Calculated properties

DFT (PBEsol) gives Hg1 K1 Se1 [C2/m] (remark: without LO-TO splitting) an ω_max(Γ) of 150 cm-1.
N12 predicts that Au1 In3 P2 Te2 [P4̄m2] has an elastic modulus C44 of 30.13 GPa, a νH of 0.324, a polycrystalline longitudinal elastic wave velocity vl of 3.747 km s⁻¹, a transverse sound velocity vt of the polycrystalline aggregate of 1.911 km s⁻¹ and a θD from the mean sound velocity of 208.1 K.
AK13 predicts that Be1 Ge1 Na2 Sb2 [P3m1] has a hole effective mass (harmonic mean over directions) of 0.980 mₑ and a median of the energy distribution of optical transitions of 4.002 eV.
r2SCAN meta-GGA gives Mg1 Mn2 Pb1 Te4 [R3m] (remark: not the ground state) a hole effective mass (harmonic mean over directions) of 0.362 mₑ and a maximum local spin moment of 4.623 μ_B.
r2SCAN meta-GGA predicts that Cu2 Ir1 Mo2 Pt3 [Pmm2] has a density of states within about 0.2 eV of the Fermi energy of 0.842 states/eV per atom, a Voigt–Reuss–Hill shear modulus of 81.78 GPa, an E_VRH of 222.1 GPa, a νH of 0.358, a polycrystalline longitudinal elastic wave velocity vl of 4.832 km s⁻¹ and a transverse sound velocity vt of the polycrystalline aggregate of 2.272 km s⁻¹.
DFT (PBEsol) gives V5Ta [P-62m] a formation energy from the elements of 0.30 eV atom⁻¹.
r2SCAN meta-GGA predicts that Ag2 Mg1 O2 Se2 Sr2 [I4/mmm] has a bulk elastic modulus of 73 GPa.
HSE06+D3 predicts that C6H4Se4 [P21/c] has a mean atomic volume of 16.1 Å³ per atom.
r2SCAN meta-GGA predicts that Ca1 Cu2 Sn2 [C2/m] has a length of lattice vector a of 10.92 angstrom, a b-axis length of 4.223 angstrom, a lattice parameter c of 4.807 angstrom, a ρ of 6.359 g/cc, an average nearest-neighbor distance ⟨dNN⟩ of 2.669 angstrom and a ∠(a, c) of the conventional cell of 107.6 deg. When Ca1 Cu2 Sn2 (C2/m) is measured, a = 10.943, b = 4.222, c = 4.834 Å (diffraction, on the paper's own axes).
PBEsol+DMFT gives As1 Ni1 Ta2 [P2₁/m] (ε_biax = -1% in the (100) plane) a computed bandgap energy of 0.00 eV.
DFT (PBEsol) predicts that HfSi2O6 [C222] (remark: doubtful) has a hole effective mass (harmonic mean over directions) of 1.982 mₑ.
DFT (PBEsol) gives CrB-type vanadium monoboride (uniaxially strained by -2.25% along [100]) a mean atomic volume of 8.8 Å³ per atom. In experiments on unstrained VB (Cmcm), the volume is 9.16 Å³/atom (295 K, diffraction).
r2SCAN meta-GGA predicts that FeCu9Zn2 [P4/mmm] has a density of states within about 0.4 eV of the Fermi energy of 0.438 states/eV per atom, a spin polarisation near the Fermi level of -29.73 % and a maximum local spin moment of 3.101 μ_B.
DFT (PBEsol) predicts that Cr3Ir13 [Amm2] (remark: doubtful) has a total magnetic moment per atom of 0.04 μB/atom.
r2SCAN meta-GGA gives Fe1 O6 Pb1 Te1 [P312] (remark: doubtful) a density of states within about 0.4 eV of the Fermi energy of 0.263 states/eV per atom and a spin polarisation near the Fermi level of 70.64 %.
PBEsol+DMFT gives Br2 Cl4 Cs1 Nb1 Rb1 [I4̄m2] (uniaxially strained by +1.5% along [001]) a maximum dynamically screened moment of a d shell in the paramagnetic state of 0.924 μ_B and a max. instantaneous d moment of 1.613 μ_B.
MEAM (force field) gives Ni7 Pt5 [P2] (remark: without LO-TO splitting) an ω_max(Γ) of 259 cm-1.
DFT-LDA predicts that TiFeIrZn [F-43m] (spins up-up-down-down) has a computed bandgap energy of 0.00 eV.
HSE06 hybrid DFT gives Mo1 O5 Ta1 [P4/nmm] (remark: doubtful: a missing or small moment may come from starting with too little spin, or none) a computed bandgap energy of 0.00 eV.
BEEF-vdW predicts that Mn3 Pd7 [C2/m] (antiferromagnetic order between adjacent (010) planes) has a density of states within about 0.4 eV of the Fermi energy of 0.699 states/eV per atom and a maximum local spin moment of 3.928 μ_B.
r2SCAN meta-GGA predicts that Ag2SiSe3 [Cc] has a formation energy from the elements of -0.31 eV atom⁻¹.
MACE-MPA-0 (machine-learned potential) gives Pt1 W3 [Pm3̄n] a polycrystalline longitudinal elastic wave velocity vl of 4.905 km s⁻¹, a transverse sound velocity vt of the polycrystalline aggregate of 2.029 km s⁻¹ and a θD from the mean sound velocity of 274.1 K.
r2SCAN+rVV10 predicts that Ba1 Ca1 O6 Ti2 [P4mm] has a formation energy from the elements of -3.47 eV atom⁻¹.
rVV10 gives Cd1 Hf4 Mg3 Ni6 [Pm] a mean atomic volume of 17.0 Å³ per atom.